When Na₂K₂OSe (P4mm, tetragonal) is calculated with Hartree-Fock, the calculated electronic band gap is 8.59 eV.
When W₆TaTi (Amm2, orthorhombic) is calculated with AM05, the volume is 15.7 Å3/atom.
We ran PET-MAD-S 1.6 (machine-learned potential) on scrutinyite (PbO₂) and found that its volume is 13.8 Å3/atom. Experimentally, PbO2 (Pbcn) has a volume of 13.49 Å³/atom (diffraction).
We ran r2SCAN on Ta₃C₂ (P4/mbm, tetragonal) and found that its volume is 12.0 Å3/atom.
When LuH2Cl (R-3m) (on the lattice of LuH2Br) is calculated with DD-r2SCANH, the calculated direct gap Eg,dir is 3.686 eV.
When ordered Ge₀.₂₅Si₀.₇₅ (R3m, rhombohedral) (biaxial ε∥ = +1.6%, (0001) plane) is calculated with HSE06, the calculated direct gap Eg,dir is 1.439 eV.
When Al₂ScN₃ (P3m1, trigonal) is calculated with HSE12, the calculated direct gap Eg,dir is 4.620 eV.
We ran PBEsol on Cu₂TaAg (P-6m2, hexagonal) and found that its volume is 14.6 Å3/atom.
When MgZnCd5Te7 (Cm) (at 4 GPa) is calculated with PET-OMAD-S (machine-learned potential), the volume is 30.5 Å3/atom.
When ordered PbS₀.₂₅Se₀.₅Te₀.₂₅ (P4/mmm, tetragonal) (+1% biaxial strain in (001), no Poisson relaxation) is calculated with HSE06, the calculated direct gap Eg,dir is 0.644 eV.
We ran PET-OMat-S (machine-learned potential) on CdLiSBr (P3m1, trigonal) (remark: without LO-TO splitting) and found that its highest phonon wavenumber at q = 0 (without LO–TO splitting) is 347 1/cm.
When Al2PSb (Pmc21) (-0.5% biaxial strain in the (001) plane) is calculated with r2SCAN, the elastic strain energy is 0.623 meV/atom and the avg. in-plane stress (+ = tension) is -0.815 GPa.
We ran r2SCAN on ordered In₀.₈Al₀.₂P₀.₄As₀.₆ (R3m, rhombohedral) and found that its CBM effective mass is 0.06 m_e.
We ran optB86b-vdW+U on ordered Cd₀.₂Hg₀.₆Zn₀.₂Te (R3m, rhombohedral) and found that its volume is 34.1 Å3/atom.
We ran PBEsol on PdTe₂Se₃ (Pm, monoclinic) and found that its polycrystalline transverse sound velocity is 1.762 km/s and its Debye temperature ΘD from the average sound velocity is 203.0 K.
We ran PBEsol on ordered Ba₀.₅Ca₀.₅Sr₂InO (I4/mmm, tetragonal) (+1.12% [001]/[100] shear strain) and found that its calculated electronic band gap is 0.00 eV.
We ran GW (G0W0 from HSE06) on NbLaO₄ (I4₁/a, tetragonal) and found that its calculated electronic band gap is 6.51 eV. In experiments on NbLaO4 (monoclinic fergusonite, C2/c), the band gap is 4.35 eV (powder, UV-vis diffuse reflectance).
When Sn3GeSe4 (Cm) (at 1 GPa) is calculated with PBEsol (remark: without LO-TO splitting), the highest phonon wavenumber at q = 0 (without LO–TO splitting) is 226 1/cm.
We ran rVV10 on Sn₂ZrSSe₅ (P3m1, trigonal) and found that its bulk elastic modulus is 35 GPa.
We ran PET-OMat-S (machine-learned potential) on Al₂CaTe₄ (Cccm, orthorhombic) and found that its bulk elastic modulus is 25 GPa.
When InZr₄AgC₂ (P-6m2, hexagonal) is calculated with r2SCAN, the crystallographic density Dx is 7.093 g/cm^3, the average nearest-neighbor distance is 2.504 Å, the lattice parameter along the a axis is 3.330 Å, the cell length c is 14.91 Å and the avg. NN distance at the Ag site (12 neighbors) is 3.204 Å.
When BiAgMg (P6₃mc, hexagonal) is calculated with SevenNet-0 (machine-learned potential), the heat of formation is -0.09 eV/atom.
When ZrAs (R3m, rhombohedral) is calculated with OFR2, the volume is 20.1 Å3/atom. Measurements on ZrAs (P63/mmc) find a volume of 20.16 Å³/atom (diffraction).
When ordered Cd₀.₅Zn₀.₅SiSbP (C2, monoclinic) is calculated with PBEsol, the hole effective mass (harmonic mean over directions) is 0.155 m_e, the shear modulus (VRH average) is 33.75 GPa, the Young's modulus E in the Hill approximation is 86.52 GPa, the highest zone-center phonon frequency of the computed cell is 427.2 1/cm, the ΔE_mix vs. I-4 CdZnSi₂P₄ and I-4 CdZnSi₂Sb₄ is 61.93 meV/atom and the νH is 0.282.